Crystal  Space group  System  experiment  Theory  Remark  Result
HfSiC2  P63mc  Al substituting for Si (site 1 of 2), 8.33% Al  -  DD-r2SCANH  doubtful: the k-mesh, or the interpolation on it, may be too coarse  total magnetic moment per cell 1 μ_B; largest local magnetic moment (spin contribution) 0.108 μ_B
tetragonal SnIn₂S  I4̄2d  Sb substituting for Sn (Sb_Sn), on 1 of 8 sublattice sites  -  r2SCAN  -  lattice parameter along the a axis 6.249 Å; c-axis length 12.81 Å; average nearest-neighbor distance at the 4-coordinate dopant site 2.849 Å; change in cell volume per atom 0.594 %
tetragonal NiPt₂Fe₂Mn  P4/mmm  -  -  PBEsol  not the ground state  heat of formation -0.13 eV/atom
MoCr4  I4/m  -  -  PBEsol  -  volume per atom 12.1 Å3/atom
monoclinic Bi₂CuCsS₄  P2₁/m  -  -  DD-RSH-CAM+SOC  -  computed largest eigenvalue gap in the neighborhood of the Fermi level 0.737 eV; computed energy of the lowest unoccupied state relative to the highest occupied state 0.737 eV
orthorhombic Ti₂Hf₄SiGe₃  Amm2  -  -  PET-OMat-S (machine-learned potential)  -  polycrystalline shear wave velocity 2.823 km s⁻¹; Debye temperature from elastic constants 357.2 K
monoclinic ReMoS₃Te  Pm  Sb substituting for Mo (Sb_Mo) (3-fold site), on 1 of 4 sublattice sites  -  r2SCAN+rVV10  -  lattice parameter along the a axis 5.794 Å; unit cell dimension b 3.257 Å; c-axis length 13.24 Å; average nearest-neighbor distance at the 3-coordinate dopant site 2.556 Å; change in cell volume per atom 4.226 %
orthorhombic BaUO₄ (barium uranate)  Pbcm  neutral F in an interstitial position (Fᵢ), 24-atom host supercell, chemical potentials taken from the elemental phases  -  PBEsol  -  formation enthalpy -0.73 eV
tetragonal Ga₆ScLa  P4/mmm  Zn substituting for Ga (Zn_Ga) (next to 8 Ga, 2 La and 2 Sc), on 1 of 24 sublattice sites  -  PBEsol  -  electronic DOS in a window of about ±0.4 eV centered on the Fermi energy 0.448 states/eV per atom
(100) monoclinic VAgF₆ surface  C2/m  3.9 Å slab  -  HSEsol+SOC  -  computed energy band gap 2.24 eV
monoclinic UB₂O₆ (uranyl metaborate)  C2/c  2D slab, 2 monolayers  -  HSE12s  -  E_vac − E_CBM 4.16 eV
monoclinic Ga₄AuCu₃Sc₄  Pm  -  -  r2SCAN  -  avg. distance from Cu to its 10 NNs 2.777 Å; avg. distance from Au to its 10 NNs 2.827 Å
(100) triclinic Hg₂CdSeO₆ surface  P1̄  11.9 Å slab  -  HSEsol  -  E_vac − E_CBM 5.19 eV
(101̄0) trigonal Pb₂Ti₆O surface  P3̄m1  10.3 Å slab  -  MACE-MPA-0 (machine-learned potential)  -  surface formation energy 1.16 J m-2
tetragonal GaO (gallium monoxide)  P4₁2₁2  (001) facet, 9.0 Å slab  -  vdW-DF  -  computed energy band gap 0.00 eV
orthorhombic MoNbTa₂B₄  Amm2  neutral H in an interstitial position (Hᵢ), 24-atom host supercell, chemical potentials taken from the elemental phases  -  PET-OMAD-S (machine-learned potential)  -  formation enthalpy 0.63 eV
tetragonal Al₂Ru  I4/mmm  As substituting for Al (As_Al), on 1 of 18 sublattice sites  undoped Al2Ru (Fddd): band gap = 0.3 eV (polycrystal, 95% dense, Arrhenius fit of resistivity above 500 K)  HSE06  doubtful: a hybrid seldom loses a moment, so this one has probably kept a false state from its start  computed largest eigenvalue gap in the neighborhood of the Fermi level 0.404 eV; computed energy of the lowest unoccupied state relative to the highest occupied state 0.000 eV; total magnetic moment per cell 0.000 μ_B; largest local magnetic moment (spin contribution) 0.000 μ_B
(100) tetragonal Zn₂Ag₂La surface  I4/mmm  8.5 Å slab  -  PBEsol  -  surface formation energy 1.00 J m-2
orthorhombic Nb₃Te₂  Fmmm  -  -  PBEsol+DMFT  -  computed energy band gap 0.00 eV
orthorhombic Co₅IrSc₆  Cmmm  -  -  PBEsol  -  polycrystalline longitudinal sound velocity 5.558 km s⁻¹; polycrystalline shear wave velocity 2.952 km s⁻¹; Debye temperature from elastic constants 399.7 K
L12 FeNi₃  Pm3̄m  Be substituting for Fe (Be_Fe), on 1 of 8 sublattice sites  -  PBEsol  -  electronic DOS in a window of about ±0.4 eV centered on the Fermi energy 0.826 states/eV per atom; spin polarization around the Fermi energy -53.03 %; total magnetic moment per cell 33.61 μ_B; largest local magnetic moment (spin contribution) 2.850 μ_B
trigonal Al₆Cu₂NiPt  P3m1  In substituting for Al (In_Al) (site 6 of 6), on 1 of 24 sublattice sites  -  PBEsol  -  electronic DOS in a window of about ±0.4 eV centered on the Fermi energy 0.202 states/eV per atom
tetragonal Co₂VNb  P4/mmm  -  -  PET-OMat-S (machine-learned potential)  -  volume per atom 13.2 Å3/atom
rhombohedral CuV₃TiTa  R3m  -  -  r2SCAN+SOC  -  computed energy band gap 0.00 eV
orthorhombic MgCs₂Br₃Cl  Immm  -  -  revPBE0  -  volume per atom 37.7 Å3/atom
cubic TiBa₆O₈  Fm3̄m  -  -  SevenNet-l3i5+D3(BJ) (machine-learned potential)  -  incompressibility 76 GPa
Zr2Pt2SSe7  P3m1  P substituting for Se (site 3 of 7), 1 in 21  -  GFN1-xTB (tight binding)  doubtful: it relaxed to a cell whose proportions differ from the given one's by over 8%  electronic DOS in a window of about ±0.4 eV centered on the Fermi energy 0.558 states/eV per atom
γ-Ni₃₁Si₁₂  -  neutral Ni vacancy (V_Ni) (site 2 of 8), 43 atoms per supercell  -  LDA  -  electronic DOS in a window of about ±0.4 eV centered on the Fermi energy 0.681 states/eV per atom
triclinic In₄Na₄As₃P  P1  -  -  r2SCAN  -  heat of formation -0.48 eV/atom
trigonal W₃TaS₂Se₆  P3m1  neutral Se vacancy (V_Se) (site 2 of 6), 36 atoms per supercell  -  r2SCAN+D3(BJ)  -  mean radial displacement of the defect's first coordination shell (positive outward) -0.047 Å; largest host-atom relaxation distance 0.050 Å
orthorhombic Zn₈SeTe₇  Pmm2  Cu substituting for Zn (Cu_Zn) (site 5 of 6), on 1 of 16 sublattice sites  -  PBEsol  -  substitution energy 1.06 eV
rhombohedral PuSrO₄  R3̄m  -  -  MS-B86bl  doubtful  electronic DOS in a window of about ±0.2 eV centered on the Fermi energy 0.936 states/eV per atom; spin polarization around the Fermi energy 100 %